Computed values

Within DFT (PBEsol), SnSb$_{3}$ (R-3m, rhombohedral) is found to have a mean atomic volume of 29.0 Å³/atom.
Within DFT (PBEsol), KRbMg2Sb2 (P4mm) (remark: doubtful) is found to have a one-third of the trace of the high-frequency dielectric tensor of 7.718 and a long-wavelength refractive index n$_{∞}$ averaged over polarisation directions of 2.778.
Within PET-OMat-S (machine-learned potential), LaCo (R-3m) is found to have a formation energy from the elements of -0.13 eV per atom.
Zn$_{2}$GaAl (C2/m, monoclinic) was studied in DFT (PBEsol), where its softest optical mode frequency at q = 0 (negative if unstable) equals 66.17 1/cm.
WC-type ZrSe (P-6m2) was studied in DFT (PBEsol), where its mean atomic volume equals 19.4 Å³/atom.
1T-TiTe$_{2}$ (under +1.5% shear between [1-100] and [0001]) was studied in HSE06+D3(BJ), where its electronic DOS in a window of about ±0.2 eV centered on the Fermi energy equals 0.320 states/eV per atom, its Fermi-surface average of v$_{F}$ equals 5.438 10⁵ m/s, its total energy per atom referenced to zero strain equals 0.610 meV/atom and its shearing stress equals 0.516 GPa.
LaAgSi (I4$_{1}$md, tetragonal) was studied in r2SCAN meta-GGA, where its mean atomic volume equals 23.8 Å³/atom.
Within HSE06 hybrid DFT, CaCuIn$_{2}$ (Cmcm, orthorhombic) (at a pressure of 1 GPa) is found to have a mean atomic volume of 22.2 Å³/atom. Experimentally, CaCuIn2 (Cmcm) at ambient pressure has a volume of 22.09 Å³/atom (diffraction).
Sc$_{2}$Te$_{3}$ (P2$_{1}$/m, monoclinic) was studied in HSE06 hybrid DFT, where its calculated E$_{g}$ (direct) equals 1.089 eV.
Mg2PbO4 (Fd-3m) was studied in v2-sregTM, where its m$_{e}$* equals 0.16 mₑ.
inverse Heusler Mn$_{2}$CoSi (F-43m, cubic) was studied in PET-OMat-S (machine-learned potential) (remark: without LO-TO splitting), where its highest Γ-point phonon frequency equals 327 1/cm.
Within r2SCAN meta-GGA, LaAu$_{2}$Zn$_{2}$ (I4/mmm, tetragonal) ([001] axis strained uniaxially by +0.5%) is found to have an electronic DOS in a window of about ±0.2 eV centered on the Fermi energy of 0.567 states/eV per atom.
GaAl3AsSb3 (P3m1) (+1.2% uniaxial strain along [0001]) was studied in revM06, where its calculated E$_{g}$ (direct) equals 1.652 eV, its total energy per atom referenced to zero strain equals 0.793 meV/atom and its uniaxial tensile stress (negative in compression) equals 1.031 GPa.
Within PET-OMat-S (machine-learned potential), RbCuTe (P-6m2, hexagonal) is found to have a Hill shear modulus of 17.01 GPa, an E$_{VRH}$ of 42.03 GPa, an elastic stiffness constant C$_{11}$ of 70.59 GPa, an elastic stiffness constant C$_{12}$ of 21.96 GPa, an elastic stiffness constant C$_{13}$ of 8.58 GPa and an elastic stiffness constant C$_{33}$ of 36.21 GPa.
Within r2SCAN meta-GGA, Sn4CdSe5 (I4/m) is found to have a formation energy from the elements of -0.44 eV per atom.
HfZrO4 (I-4m2) (+1.5% biaxial strain in the (001) plane) was studied in r2SCAN meta-GGA, where its mean atomic volume equals 14.3 Å³/atom.
Within DFT (PBEsol), SrZnAs (C2/m) (remark: doubtful) is found to have a static dielectric constant ε$_{0}$ of 20.1.
Within r2SCAN meta-GGA, Al4GeSiO10 (Amm2) is found to have a softest optical mode frequency at q = 0 (negative if unstable) of 158.7 1/cm, a one-third of the trace of the high-frequency dielectric tensor of 3.060 and a long-wavelength refractive index n$_{∞}$ averaged over polarisation directions of 1.749.
SbS$_{2}$ (C2/m, monoclinic) was studied in DFT-LDA, where its softest optical mode frequency at q = 0 (negative if unstable) equals 57.47 1/cm.
Within DFT (PBEsol), Ba2SrAs2 (P-3m1) (+1.5% biaxial strain in the (0001) plane) is found to have a softest optical mode frequency at q = 0 (negative if unstable) of 70.24 1/cm.
Within r2SCAN+rVV10, trigonal Se (P3$_{1}$21, trigonal) ([1-100] axis strained uniaxially by -0.75%) (remark: doubtful: it relaxed to a cell whose proportions differ from the given one's by over 8%) is found to have a total energy per atom referenced to zero strain of 0.054 meV/atom and a uniaxial tensile stress (negative in compression) of -0.085 GPa.
Within MACE-MPA-0 (machine-learned potential), Ba$_{2}$CN$_{2}$O (R-3m, rhombohedral) is found to have a Hill shear modulus of 8.09 GPa, an E$_{VRH}$ of 23.24 GPa, an elastic stiffness constant C$_{11}$ of 77.63 GPa, an elastic stiffness constant C$_{12}$ of 54.16 GPa, an elastic stiffness constant C$_{13}$ of 44.95 GPa and an elastic stiffness constant C$_{33}$ of 103.6 GPa.
Within HSE06 hybrid DFT, PbS2 (I4/mcm) is found to have a calculated band gap E$_{g}$ of 0.56 eV.
Ti$_{3}$In (I4/mmm, tetragonal) was studied in PBEsol+DMFT, where its maximum dynamically screened moment of a d shell in the paramagnetic state equals 0.221 μB, its largest instantaneous d-shell moment m$_{inst}$ equals 1.684 μB and its quasiparticle mass enhancement 1/Z equals 1.259.